DFT results

crystal, space group, system, method, result, lab value
CaMg2Sb2, P-3m1, -, PET-OMat-S (machine-learned potential), elastic constant C44 25.55 GPa; Poisson's ratio (Hill average) 0.246; longitudinal speed of sound in a polycrystal 4.372 km/s; transverse speed of sound in a polycrystal 2.538 km/s; elastic Debye temperature 273.3 K, "longitudinal speed of sound 4.33 km/s (polycrystal), transverse speed of sound 2.716 km/s (polycrystal)"
ordered AlP0.5As0.5, R-3m, -, SevenNet-l3i5 (machine-learned potential), elastic constant C44 47.02 GPa; Poisson's ratio (Hill average) 0.314; longitudinal speed of sound in a polycrystal 6.064 km/s; transverse speed of sound in a polycrystal 3.158 km/s; elastic Debye temperature 407.0 K, -
Zn2AuCuGe2, R3m, -, PET-OMat-S (machine-learned potential), elastic constant C44 18.46 GPa; Poisson's ratio (Hill average) 0.411; longitudinal speed of sound in a polycrystal 3.577 km/s; transverse speed of sound in a polycrystal 1.388 km/s; elastic Debye temperature 179.3 K, -
delafossite copper gallium oxide, R-3m, -, PET-MAD-S 1.6 (machine-learned potential), elastic constant C44 36.04 GPa; Poisson's ratio (Hill average) 0.322; longitudinal speed of sound in a polycrystal 6.417 km/s; transverse speed of sound in a polycrystal 3.288 km/s; elastic Debye temperature 494.5 K, -
AlGa2Sb3, P3m1, -, PBE, elastic constant C44 25.36 GPa; Poisson's ratio (Hill average) 0.242; Vickers hardness (empirical estimate) 4.283 GPa; longitudinal speed of sound in a polycrystal 4.132 km/s; transverse speed of sound in a polycrystal 2.409 km/s; elastic Debye temperature 255.7 K, -
ordered Ba0.5Ca0.5SnO3, P4/mmm, -, rigid-ion Morse (force field), elastic constant C44 82.64 GPa; Poisson's ratio (Hill average) 0.259; longitudinal speed of sound in a polycrystal 6.615 km/s; transverse speed of sound in a polycrystal 3.774 km/s; elastic Debye temperature 524.6 K, -
Sn2AuNi3, P-3m1, -, MACE-MPA-0 (machine-learned potential), elastic constant C44 25.02 GPa; Poisson's ratio (Hill average) 0.393; longitudinal speed of sound in a polycrystal 4.003 km/s; transverse speed of sound in a polycrystal 1.678 km/s; elastic Debye temperature 228.3 K, -
CsCl-type CaHg, Pm-3m, -, PBE+D3, elastic constant C44 28.84 GPa; Poisson's ratio (Hill average) 0.255; longitudinal speed of sound in a polycrystal 3.062 km/s; transverse speed of sound in a polycrystal 1.756 km/s; elastic Debye temperature 194.8 K, -
GeMgSeTe, P4/mmm, -, PET-OMAD-S (machine-learned potential), elastic constant C44 24.82 GPa; Poisson's ratio (Hill average) 0.251; longitudinal speed of sound in a polycrystal 4.380 km/s; transverse speed of sound in a polycrystal 2.527 km/s; elastic Debye temperature 292.4 K, -
Ti5C2N3, R-3m, -, PET-MAD-S 1.6 (machine-learned potential), elastic constant C44 192.1 GPa; Poisson's ratio (Hill average) 0.230; longitudinal speed of sound in a polycrystal 9.715 km/s; transverse speed of sound in a polycrystal 5.756 km/s; elastic Debye temperature 886.4 K, "Ti5C2N3 (alloy, Fm-3m): Poisson's ratio 0.212 (298 K, sound velocity)"
hexagonal-diamond germanium, P63/mmc, -, PET-OMat-S (machine-learned potential), elastic constant C44 34.40 GPa; Poisson's ratio (Hill average) 0.190; Vickers hardness (empirical estimate) 6.127 GPa; longitudinal speed of sound in a polycrystal 4.591 km/s; transverse speed of sound in a polycrystal 2.840 km/s; elastic Debye temperature 323.4 K, "Ge (3-layer polytype, Fd-3m): Debye temperature 360 K (calorimetric, fitted where Cm = half of 3R); Ge (Fd-3m): Poisson's ratio 0.207 (isotropic average of measured elastic constants), microindentation hardness 800 kgf/mm² (single crystal), longitudinal speed of sound 5400 m/s (low frequency), transverse speed of sound 3.1 km/s (293 K)"
LaNaAsI, P4/mmm, -, LDA, elastic constant C44 13.07 GPa; Poisson's ratio (Hill average) 0.272; longitudinal speed of sound in a polycrystal 3.939 km/s; transverse speed of sound in a polycrystal 2.205 km/s; elastic Debye temperature 237.0 K, -
ordered RuGe0.25Si0.75, R3, -, MACE-MPA-0 (machine-learned potential), elastic constant C44 97.07 GPa; Poisson's ratio (Hill average) 0.240; longitudinal speed of sound in a polycrystal 6.041 km/s; transverse speed of sound in a polycrystal 3.533 km/s; elastic Debye temperature 489.2 K, -
GaIn2P3, P3m1, -, PET-MAD-S 1.6 (machine-learned potential), elastic constant C44 31.85 GPa, -
ordered SnSe0.5Te0.5, R-3m, -, optB88-vdW, elastic constant C44 44.80 GPa; Poisson's ratio (Hill average) 0.245; longitudinal speed of sound in a polycrystal 3.718 km/s; transverse speed of sound in a polycrystal 2.162 km/s; elastic Debye temperature 229.2 K, -
WC (tungsten carbide), P63mc, on the lattice of WN, PET-MAD-S 1.6 (machine-learned potential), elastic constant C44 6.01 GPa; Poisson's ratio (Hill average) 0.411, "unstrained WC (hexagonal, P-6m2): Poisson's ratio 0.22"
AlAg2Ba, R-3m, -, PET-OMat-S (machine-learned potential), elastic constant C44 9.35 GPa; Poisson's ratio (Hill average) 0.323; longitudinal speed of sound in a polycrystal 3.279 km/s; transverse speed of sound in a polycrystal 1.677 km/s; elastic Debye temperature 185.6 K, -
TaSiC2, P63mc, -, PET-OMat-S (machine-learned potential), elastic constant C44 57.24 GPa, -
ordered Zn0.5Hg0.5Se0.5Te0.5, R3m, -, PBEsol, elastic constant C44 16.39 GPa; Poisson's ratio (Hill average) 0.342; longitudinal speed of sound in a polycrystal 3.206 km/s; transverse speed of sound in a polycrystal 1.569 km/s; elastic Debye temperature 172.1 K, -
InAuCs2Cl6, P4/mmm, -, PET-OMAD-S (machine-learned potential), elastic constant C44 8.80 GPa, -
ordered Ta0.5Nb0.5N, P-6, -, PET-OMat-S (machine-learned potential), elastic constant C44 180.8 GPa, -
TiO2, P42/mnm, on the lattice of SnO2, rigid-ion Morse (force field), elastic constant C44 54.81 GPa; Poisson's ratio (Hill average) 0.246; longitudinal speed of sound in a polycrystal 7.297 km/s; transverse speed of sound in a polycrystal 4.237 km/s; elastic Debye temperature 612.0 K, "unstrained TiO2 (rutile, P42/mnm): C44 124.43 GPa (single crystal, 298 K), Poisson's ratio 0.28, longitudinal speed of sound 9.27 km/s (polycrystal), transverse speed of sound 5.138 km/s (single crystal, 298 K, Hill average from single-crystal constants, ultrasonic pulse), Debye temperature 758 K (single crystal, calorimetric, low-temperature limit, helium range)"
Rh (metallic rhodium), Fm-3m, -, r2SCAN, elastic constant C44 198.3 GPa; melting point 1901 K; Poisson's ratio (Hill average) 0.258; longitudinal speed of sound in a polycrystal 6.357 km/s; transverse speed of sound in a polycrystal 3.632 km/s; elastic Debye temperature 501.3 K, "C44 184 GPa (single crystal), melting point 2236 K (temperature on IPTS-68 scale), Poisson's ratio 0.26 (fcc, 298 K, annealed), longitudinal speed of sound 6190 m/s, transverse speed of sound 3470 m/s, Debye temperature 480 K (0 K)"
Mg2AsBr, R-3m, -, MACE-MPA-0 (machine-learned potential), elastic constant C44 9.14 GPa, -
ScPdSb, F-43m, on the lattice of ScNiSb, PBE, elastic constant C44 69.98 GPa; Poisson's ratio (Hill average) 0.344; longitudinal speed of sound in a polycrystal 5.667 km/s; transverse speed of sound in a polycrystal 2.765 km/s; elastic Debye temperature 346.6 K, -
RuSr2O2S2, I4/mmm, -, MACE-MPA-0 (machine-learned potential), elastic constant C44 29.12 GPa, -
YLa5O9, R3, -, MACE-MPA-0 (machine-learned potential), elastic constant C44 56.61 GPa; Poisson's ratio (Hill average) 0.376; longitudinal speed of sound in a polycrystal 4.854 km/s; transverse speed of sound in a polycrystal 2.166 km/s; elastic Debye temperature 288.1 K, -
C15 ZrMn2, Fd-3m, -, PBEsol, elastic constant C44 46.31 GPa; largest spin moment on one atom 0.776 μB; Poisson's ratio (Hill average) 0.388; longitudinal speed of sound in a polycrystal 5.738 km/s; transverse speed of sound in a polycrystal 2.455 km/s; elastic Debye temperature 344.1 K, -
InPNi2O6, R3, -, CHGNet 0.3.0 (machine-learned potential), elastic constant C44 43.07 GPa; Poisson's ratio (Hill average) 0.367; longitudinal speed of sound in a polycrystal 6.433 km/s; transverse speed of sound in a polycrystal 2.946 km/s; elastic Debye temperature 458.4 K, -
ordered ZnS0.5Te0.5, R3m, -, Stillinger-Weber (force field), elastic constant C44 28.07 GPa; Poisson's ratio (Hill average) 0.330; longitudinal speed of sound in a polycrystal 5.379 km/s; transverse speed of sound in a polycrystal 2.710 km/s; elastic Debye temperature 312.5 K, -
Ni2Fe3Mn3, P4mm, -, MEAM (force field), elastic constant C44 66.41 GPa; Poisson's ratio (Hill average) 0.355, -
HgAu5, P3m1, -, PET-OMAD-S (machine-learned potential), elastic constant C44 17.04 GPa; Poisson's ratio (Hill average) 0.446; longitudinal speed of sound in a polycrystal 2.950 km/s; transverse speed of sound in a polycrystal 0.921 km/s; elastic Debye temperature 120.2 K, -